HSEsol gives the (11-20) surface of BaCa2Br6 (P-31m) (7.4 Å film) a calculated direct gap E_g,dir of 5.503 eV. DFT (LDA) gives Zn3Se2Te (P63mc) (remark: doubtful: it includes the strain energy of another functional's geometry) a ΔH_f of -0.4 eV atom⁻¹. DFT-HSE06 predicts that the (11-20) BiBr6CsSr surface (P312, #149) (3.8 Å thin film) has an IP of 7.1 eV. r²SCAN+rVV10 gives the (100) CaGeMg surface (Pnma, #62) (7.4 Å thin film) (remark: doubtful: the gap is so narrow that the bands may be crossed or inverted) a calculated direct gap E_g,dir of 0.122 eV. DFT-HSE06 gives a Br dopant on an O site (next to 1 V) in cubic zirconium vanadate (Pa-3, #205) (1-in-28 replacement) a calculated largest energy gap near the Fermi level of 2.129 eV, a calculated electronic gap between occupied and empty levels of 2.129 eV, a M_tot per cell of 1 μ_B and a largest local magnetic moment (spin contribution) of 0.729 μ_B. In the lab, undoped ZrV2O7 (Pa-3) shows an optical gap of 2.05 eV (ceramic, 298 K, UV-vis absorption). DFT-PBEsol predicts that a Hf dopant on a Ni site in fluorite-type nickel disilicide (1-in-8 replacement) has an energy of substitution of 2.8 eV. DFT (LDA) gives a sheet of Sn4GeSe10 (C2/m) (1 layer) a ΔH_f of -0.2 eV atom⁻¹. DFT-r2SCAN gives Ag2GeS4Sr (Pmn21, #31) a ΔH_f of -0.9 eV atom⁻¹. DFT-r2SCAN gives the (100) Cu2La surface (I41/amd, #141) (11.9 Å thin film) a surface energy σ of 1.1 J/m². MACE-MPA-0 (machine-learned potential) gives HgPb4Se5 (C2/m, #12) a volume of 29 Å³ per atom. rev-vdW-DF2 predicts that a Pb dopant on a Sn site in Rh3SnSr2 (R-3m, #166) (1-in-4 replacement) has a density of states within about 0.4 eV of the Fermi energy of 0.749 states/eV per atom. HSE06+D3 gives a sheet of BiSeBr (P63mc) (2 layers) (remark: doubtful) an E_vac − E_CBM of 5.1 eV. PET-OMat-S (machine-learned potential) gives Al2Ga3In2P7 (R3m, #160) a bulk modulus K of 72 GPa. HSE12s predicts that the (010) Bi2FeO6Sn surface (P21/c, #14) (12.0 Å thin film) has an IP of 6.2 eV. DFT-r2SCAN gives CoFe2Pt (I-4m2, #119) a density of states within about 0.2 eV of the Fermi energy of 0.800 states/eV per atom, a Fermi-surface average of v_F of 3.214 10⁵ m/s, a spin polarization near the Fermi level of -66.53 %, a single-crystal elastic constant C11 of 101.3 GPa, a single-crystal elastic constant C12 of 364.3 GPa and a single-crystal elastic constant C13 of 146.8 GPa. DFT (LDA) predicts that Hg5S2Te3 (I-4m2) has a volume of 30 Å³ per atom. DFT-PBEsol predicts that BaSrCdPBi (Cmc21) has a volume of 31 Å³ per atom. DFT-r2SCAN gives an Er dopant on an Al site in Rh2O3(II)-type alumina (1-in-16 replacement) (remark: doubtful) a calculated largest energy gap near the Fermi level of 3.458 eV. Measurements on undoped Al2O3 (phase not stated) find a band gap of 8.7 eV (approximate value). MS-PBEl gives mercury telluride (HgTe) (P42/mnm, #136) a volume of 37 Å³ per atom. In the lab, HgTe (F-43m) shows a volume of 34.01 Å³/atom (diffraction). DFT-r2SCAN predicts that Sb substituting for V in D022 VPt3 (I4/mmm) (1 in 8) (remark: doubtful) has a cell length a of 3.886 Å, a length of lattice vector c of 7.929 Å, a ⟨d⟩ from the doped site to its 12 NNs of 2.826 Å and a volume change per atom of 1.658 %. PET-OMat-S (machine-learned potential) predicts that a neutral Al monovacancy (14-fold site) in Al4Cu3Mn (P4/mmm, #123) (32-atom supercell, referenced to the pure elements) has a defect formation enthalpy ΔH_f of 1.7 eV. DFT-HSE06 gives Ta substituting for Mg (site 1 of 2) in Mg2SiO4 (P-3m1) (1 in 8) a calculated largest energy gap near the Fermi level of 4.717 eV, a calculated electronic gap between occupied and empty levels of 0.882 eV and a M_tot per cell of 3 μ_B. Experiment gives undoped Mg2SiO4 (forsterite, Pnma) a band gap of 8.7 eV (300 K, normal-incidence specular reflectance). HISS gives the (101) surface of SrRh2As2 (I4/mmm) (11.4 Å film) a calculated band-gap energy of 0.0 eV. MS-PBEl predicts that Ge2TaZr2 (P4/mbm, #127) (remark: doubtful: it includes the strain energy of another functional's geometry) has a ΔH_f of -0.8 eV atom⁻¹. DFT-PBEsol gives a neutral N interstitial in Sc3Ni7B2 (C2/m) (36-atom cell, from the pure elements) a defect formation enthalpy ΔH_f of -0.2 eV. DFT-r2SCAN gives the (010) Al6Ni5Ru surface (Cmmm, #65) (18.4 Å thin film) a surface energy σ of 1.8 J/m². MACE-MPA-0 (machine-learned potential) predicts that YCo2Ga2 (P4/nmm) has a lowest zone-centre optic mode frequency (negative when imaginary) of 51.86 1/cm. DFT-PBEsol predicts that the (010) AuInPd4 surface (C2/m, #12) (3.9 Å thin film) has a density of states within about 0.2 eV of the Fermi energy of 0.776 states/eV per atom. SG4 gives the (100) surface of K2NiF4-type Ca2SiO4 (I4/mmm) (8.9 Å film) a surface energy σ of 1.2 J/m². DFT-PBEsol predicts that CoO8Sr4Ti (Cmmm, #65) has a magnetic moment per atom of 0.1 μ_B/atom. DFT-PBEsol predicts that the (11-20) Mg2SeTe surface (R3m, #160) (10.9 Å thin film) has a surface energy σ of 0.4 J/m². DFT-PBEsol predicts that a neutral Zr antisite on the Ga site in CuGaZr4 (I422, #97) (24-atom supercell, referenced to the pure elements) has a defect formation enthalpy ΔH_f of 2.2 eV.